DFT results

| formula | space group | case | functional | remark | result | measured |
|---|---|---|---|---|---|---|
| Ta2ScLuO8 | C2, #5 | - | PBEsol | - | lowest optical phonon at the zone centre (negative if imaginary) 107.2 cm⁻¹; mean electronic relative permittivity 5.108; long-wavelength refractive index (mean over directions) 2.260 | - |
| Ge2TeSe4S2 | C2, #5 | under uniaxial strain of -1% in the [010] direction | rVV10 | - | density of states within about 0.2 eV of the Fermi level 0.196 states/eV per atom; energy relative to the unstrained cell 0.487 meV/atom; uniaxial stress, positive in tension -0.632 GPa | - |
| In3CuSr | I4mm, #107 | lattice parameters set to LaCuIn3 values | r2SCAN+SOC | - | density of states within about 0.2 eV of the Fermi level 0.339 states/eV per atom | - |
| Pd3W | I4/mmm, #139 | under uniaxial strain of -1% in the [110] direction | r2SCAN | - | density of states within about 0.2 eV of the Fermi level 0.600 states/eV per atom; mean Fermi velocity 4.270 10⁵ m/s; energy relative to the unstrained cell 1.423 meV/atom; uniaxial stress, positive in tension -3.166 GPa | - |
| AuCu2SbS4 | I-42m | +1% uniaxial strain along [001] | PBEsol+D3 | - | density of states within about 0.2 eV of the Fermi level 0.165 states/eV per atom | - |
| rock-salt indium(III) nitride | Fm-3m, #225 | - | GFN1-xTB (tight binding) | without LO-TO splitting | top optical phonon 257 cm⁻¹ | InN (F-43m): highest zone-centre phonon 457 cm⁻¹ (film, Raman scattering) |
| Fe2CuAl3 | P4/mmm | - | rVV10+SOC | - | density of states within about 0.4 eV of the Fermi level 0.840 states/eV per atom; largest spin moment on one atom 0.002 μB | - |
| SrSn2S3 | C2/m | - | SOGGA | - | calculated band gap 0.62 eV | - |
| GaRh2CaSi | I4mm, #107 | at p = 15 GPa | LDA | - | volume 15.2 Å³ per atom | - |
| MoNbTi2N2 | P4mm, #99 | - | BEEF-vdW | - | volume 12.5 Å³ per atom | - |
| AgIn2AlF6 | Fm-3m | - | PET-MAD-S 1.6 (machine-learned potential) | - | elastic constant C11 87.18 GPa; elastic constant C12 54.36 GPa; elastic constant C44 -2.36 GPa; highest zone-centre vibration of the computed cell 563.6 cm⁻¹ | - |
| MnP-type NiSi | Pnma | - | HSE12 | - | density of states within about 0.2 eV of the Fermi level 0.184 states/eV per atom | - |